compound & symmetry & case & measured & method & remark & result \\
\hline
CoC4N2H4Cl2 & - & neutral N-on-C antisite in a sheet, 26 atoms per supercell & - & HSE06 & doubtful & computed maximum bandgap in the neighbourhood of the Fermi energy 1.932 eV; computed HOMO-LUMO energy gap ΔE_HL 1.932 eV \\
orthorhombic ordered Na0.8Li0.2I & Immm & neutral I vacancy (site 3 of 3), 50 atoms per supercell & - & DD-r2SCANH & - & computed maximum bandgap in the neighbourhood of the Fermi energy 3.510 eV; computed HOMO-LUMO energy gap ΔE_HL 1.841 eV; total spin magnetic moment of the cell 1 μ_B; maximum spin magnetic moment on a single atom 0.009 μ_B \\
wakefieldite (yttrium vanadate) & - & substitutional Ge impurity at the O site, 1 out of 24 & undoped YVO4 (I41/amd): band gap = 3.7 eV (host lattice of activated phosphor) & HSE06 & - & computed maximum bandgap in the neighbourhood of the Fermi energy 1.661 eV; computed HOMO-LUMO energy gap ΔE_HL 1.661 eV; total spin magnetic moment of the cell 2 μ_B; maximum spin magnetic moment on a single atom 0.740 μ_B \\
scheelite-type calcium molybdenum oxide & - & substitutional S impurity at the O site, 1 out of 16 & undoped CaMoO4 (I41/a): band gap = 4.76 eV (single crystal, optical absorption edge) & PBEsol & - & computed maximum bandgap in the neighbourhood of the Fermi energy 2.200 eV; computed HOMO-LUMO energy gap ΔE_HL 2.200 eV \\